Simulation summary

Compound & Space group & Case & Theory & Remark & Static k value & expt. \\
\hline
CsRbZnSe & F-43m & - & GGA-PBEsol & - & 20.8 & - \\
PNSe & I2$_1$2$_1$2$_1$ & - & r²SCAN & - & 8.9 & - \\
Li$_2$CaMgBr$_4$Cl$_2$ & P1 & +1% axial strain in the [010] direction & r²SCAN & - & 8.7 & - \\
CaAg$_2$SiS$_4$ & I222 & - & GGA-PBEsol & doubtful & 16.7 & - \\
zinc(II) sulfide (ZnS) & P6$_3$mc & +2% (0001) biaxial strain & r²SCAN & - & 8.9 & unstrained ZnS (zincblende, F-43m): static permittivity = 8.5 \\
BaTaNbO$_6$ & Cm & -0.75% axial strain in the [001] direction & GGA-PBEsol & - & 15.7 & - \\
Rb$_3$CdH$_5$ & I4/mcm & (001) plane strained biaxially by +2.4%, remaining dimensions unchanged & r²SCAN & - & 9.6 & - \\
strontium indate (SrIn$_2$O$_4$) & Cmcm & - & r²SCAN & - & 16.1 & SrIn2O4 (Pnma): static permittivity = 11.2 (polycrystal, infrared reflectivity) \\
ScAlF6 & Fm-3m & on the lattice of YAlF6 & GGA-PBEsol & - & 8.6 & - \\
NaCuHgHfSSe$_3$ & P1 & - & GGA-PBEsol & doubtful & 14.3 & - \\
MgTiRhAl & F$\bar{4}$3m & - & DFT-LDA & - & 41.2 & - \\
Rb$_2$K$_2$BeAsP & R3m & -3% uniaxial deformation along [11$\bar{2}$0], cell otherwise fixed & r²SCAN & - & 7.5 & - \\
β-PtI2 & P21/c & - & GGA-PBEsol & doubtful: differences from other cells or methods may come from unequal k-meshes, smearings or other settings & 13.3 & - \\
Cs$_2$AuCl & P4/mmm & - & GGA-PBEsol & - & 8.7 & - \\
zinc silicate (Zn$_2$SiO$_4$) & Cmc2$_1$ & - & GGA-PBEsol & - & 21.2 & Zn2SiO4 (willemite, R-3): static permittivity = 6.6 (ceramic, microwave frequency) \\
SrZnC2O6 & R-3 & +1.5% biaxial strain in the (10-10) plane & r²SCAN & - & 11.3 & - \\
Cd$_4$MgS$_4$Se & R3m & (11$\bar{2}$0) plane strained biaxially by +2.4%, remaining dimensions unchanged & GGA-PBEsol & doubtful & 10.1 & - \\
Na3ScCl6 & R-3 & - & GGA-PBEsol & - & 7.3 & - \\
MgZn$_2$SeTe$_2$ & Imm2 & under +6.75% shear between [100] and [010] & GGA-PBEsol & - & 10.0 & - \\
GaAlS$_3$ & Cc & +0.5% axial strain in the [001] direction & GGA-PBEsol & - & 9.8 & - \\
potassium uranate (K$_2$UO$_4$) & I4/mmm & - & r2SCAN+D3(BJ) & - & 11.5 & - \\
RbTaF6 & Fm-3m & -1% uniaxial strain along [001] & SG4 & - & 3.6 & - \\
ScAgF4 & P4/mmm & - & r2SCAN+D3(BJ)-ATM & - & 12.3 & - \\
BeHgZnS3 & Imm2 & +1.5% biaxial strain in the (100) plane, other dimensions held & GGA-PBEsol & doubtful & 14.2 & - \\